Simulation summary

TiSSe, freestanding sheet, at the lattice parameters of ZrSSe; DFT-PBEsol; CBM depth below vacuum: 5.61 eV
PZO (PbZrO$_{3}$) (No. 38), +3% biaxial strain in (001), no Poisson relaxation; DFT (LDA); calculated VBM–CBM gap: 2.56 eV
Ti$_{2}$CoAl$_{3}$ intermetallic (No. 99), at 5 GPa; DFT-PBEsol; a-axis lattice constant: 2.859 Å; unit cell dimension c: 10.20 Å; crystallographic density D$_{x}$: 4.694 g/cm^3; mean NN distance: 2.570 Å; min. Ti–1NN distance: 2.709 Å; longest Ti bond length in the first coordination shell: 2.860 Å
CuInF$_{4}$ (copper indium fluoride) (No. 65); DFT-PBEsol (remark: doubtful); density of states N(E) averaged over approximately E$_{F}$ ± 0.2 eV: 0.253 states/eV per atom; degree of spin polarisation around E$_{F}$: -70.48 %
La$_{4}$BiSb (lanthanum bismuth antimonide) (No. 63); DFT-PBE; crystallographic density D$_{x}$: 7.281 g/cm^3; mean NN distance: 3.349 Å; a-axis lattice constant: 6.625 Å; unit-cell parameter b: 18.41 Å; unit cell dimension c: 6.628 Å
In$_{2}$Ga$_{3}$AlAs$_{6}$ (indium gallium aluminum arsenide) (No. 8), -2% strain applied along the [100] axis; PET-OMat-S (machine-learned potential); energy difference ΔE with respect to the unstrained lattice: 3.188 meV/atom; uniaxial stress (tension positive): -1.979 GPa
wurtzite InAs (P63mc); PET-MAD-S 1.6+D3(BJ) (machine-learned potential); stiffness matrix element C44: 21.81 GPa; Voigt-Reuss-Hill Poisson ratio ν$_{VRH}$: 0.304; empirically estimated Vickers hardness: 3.956 GPa; longitudinal sound velocity v$_{l}$ (polycrystalline): 4.068 km s⁻¹; S-wave velocity of the polycrystalline material: 2.158 km s⁻¹; Debye temperature from elastic constants: 236.4 K; vs experimental value: InAs (F-43m): Poisson's ratio = 0.282 (isotropic average of measured elastic constants), longitudinal speed of sound = 4.28 km/s, transverse speed of sound = 2.35 km/s; InAs (sphalerite, F-43m): Knoop hardness = 3.84 GPa (25 g load), Debye temperature = 249 K (0 K)
rosiaite-type calcium metaantimonate; RPBE (remark: doubtful); hole conductivity effective mass (directional harmonic mean): 3.958 mₑ